Simulation summary

Formula	Symmetry	Case	Functional	Remark	Result	measured
Heusler Co$_2$MnSi	#225	-	PBEsol+DMFT	-	largest long-lived d-shell local moment in the paramagnetic state 3.275 μ_B; maximum instantaneous local moment of a d shell 3.479 μ_B	-
AlKSeS	#5	-	hybrid DFT (HSE06)	-	mean atomic volume 29 Å3/atom	-
Mo$_3$TiSi$_2$C$_6$	#156	-	hybrid DFT (HSE06)	doubtful: it includes the strain energy of another functional's geometry	heat of formation 0.2 eV/atom	-
GaHgCdCuS$_4$	#82	-	PET-OMAD-S (machine-learned potential)	-	bulk modulus B$_0$ 69 GPa	-
AgGe$_2$P$_3$	#44	-	hybrid DFT (HSE06)	-	minimum optical phonon frequency ω$_{min}$ at the Γ point (imaginary modes negative) 47.13 cm-1	-
Cu$_2$Ni$_3$Co	#156	[11-20] axis strained uniaxially by +1.2%	PBEsol+DMFT	-	largest long-lived d-shell local moment in the paramagnetic state 1.031 μ_B; maximum instantaneous local moment of a d shell 1.686 μ_B; quasiparticle mass enhancement 2.301	-
MoWSSe$_3$	#6	[010] axis strained uniaxially by -1.6%	rev-vdW-DF2	doubtful	conduction-band effective mass 0.61 m0	-
Al$_6$Eu$_2$LaGe$_6$	#162	-	MS-PBEl	-	DOS within ~0.4 eV of E$_F$ 0.846 states/eV per atom; spin polarisation in the vicinity of the Fermi level 79.10 %; largest on-site spin moment 6.564 μ_B	-
Sc$_2$Ge$_2$Te$_7$	#12	-	DFT (PBEsol)	-	DOS within ~0.4 eV of E$_F$ 0.445 states/eV per atom	-
SnF$_4$	#15	at 3 GPa	HSE06+D3	-	cell parameter a 9.570 Å; length of lattice vector b 4.870 Å; cell parameter along the c axis 4.861 Å; ρ$_{calc}$ 5.828 g/cm3; mean nearest-neighbour (NN) spacing 2.068 Å; shortest bond length from Sn to its first coordination sphere 2.067 Å	SnF4 (tetragonal, I4/mmm) at ambient pressure: density 4.78 g/cm³ (298 K)
Li$_2$GeSe$_3$	#9	-	DFT (LDA)	-	calculated minimum vertical band gap 1.560 eV	-
LiRu$_5$Hf$_4$	#123	in the Hf$_4$Ru$_5$Zn lattice	DFT (PBEsol)	-	Hill shear modulus 76.31 GPa; E$_{Hill}$ 199.9 GPa; elastic tensor component C$_{11}$ 331.3 GPa; elastic tensor component C$_{12}$ 111.9 GPa; elastic tensor component C$_{13}$ 97.67 GPa; elastic tensor component C$_{33}$ 304.1 GPa	-
Ti6NiAs2	P-62m	-	HISS	-	DOS within ~0.2 eV of E$_F$ 0.540 states/eV per atom	-
Pb2CdSn3S6	C2/m	-2% uniaxial strain along [100]	DFT (PBEsol)	-	maximum first-shell S–neighbour separation r$_{max}$ 3.140 Å; mean transverse normal strain 0.470 %	-
Al$_2$SrS$_4$	#97	-	DFT (PBEsol)	-	mean atomic volume 23 Å3/atom	-
BiNiPd$_6$	#123	[001] axis strained uniaxially by -2%	PET-OMat-S (machine-learned potential)	-	ΔE vs. the undeformed cell 1.038 meV atom⁻¹; axial stress under uniaxial loading (tensile positive) -0.952 GPa	-
C$_4$H$_4$I$_2$HgN$_2$	#15	-	DD-r2SCANH+SOC	-	calculated energy gap 3.3 eV	-
orthorhombic perovskite ScYO$_3$	-	-	TASK	-	median optical transition energy 9.925 eV	-
SnAl$_2$Sr$_3$Ge	#44	-	PET-OMat-S (machine-learned potential)	-	heat of formation -0.5 eV/atom	-
B2 RuGa	Pm-3m	+1.5% biaxial strain in the (001) plane	TM	-	mean atomic volume 14 Å3/atom	unstrained RuGa (Pm-3m): volume 13.64 Å³/atom (diffraction)
Mn$_2$RhIr$_5$Zr$_8$	#8	-	PET-OMat-S (machine-learned potential)	-	heat of formation -0.6 eV/atom	-
Ta2Pt3	P3m1	at 12 GPa	PET-OMat-S (machine-learned potential)	-	mean atomic volume 16 Å3/atom	-
SnGe$_2$Br$_6$	#12	-	DFT (LDA)	-	conduction-band effective mass 0.35 m0	-
BiZrEr	#129	at 4.5 GPa	SevenNet-0 (machine-learned potential)	-	mean atomic volume 25 Å3/atom	-